Computed values

When rhombohedral BiI3 is calculated with LDA, the formation energy is -0.42 eV/atom. In the lab, it shows a formation enthalpy of -0.389 eV/atom (298 K). When CaZn2N2 in P-3m1 is calculated with r²SCAN+D3, the computed least direct gap is 1.20 eV. Experimentally, it has a band gap of 1.8 eV (trigonal P-3m1, powder, 300 K, diffuse reflectance). We ran LDA on α-Bi2O5Se and found that its volume is 15.2 Å³/atom. Experimentally, it has a volume of 15.91 Å³/atom (293 K, diffraction). We ran r²SCAN+D4 on Ti2GeC MAX phase and found that its formation energy is -0.91 eV/atom. We ran B3LYP on Sr2SnS3F2 in Pnma (on the r2SCAN structure) and found that its computed band gap is 3.52 eV. Measurements on Sr2SnS3F2 (orthorhombic) find a band gap of 3.06 eV. We ran rev-vdW-DF2 on Fe3Al2Si3O12 in Ia-3d and found that its formation energy is -2.37 eV/atom. Experimentally, Fe3Al2Si3O12 (Ia-3d) has a formation enthalpy of -5263.6 kJ/mol, or -2.7277 eV/atom (almandine, 298.15 K). We ran BLYP on A15 Mo3Si in Pm-3n and found that its volume is 15.4 Å³/atom. In experiments on Mo3Si (Pm-3n), the volume is 14.61 Å³/atom (diffraction). We ran r2SCAN on orthorhombic I and found that its longitudinal speed of sound is 1.92 km/s and its Debye temperature is 93.1 K. When I (Cmce) is measured, the Debye temperature is 105 K (calorimetric, at T about half the Debye temperature).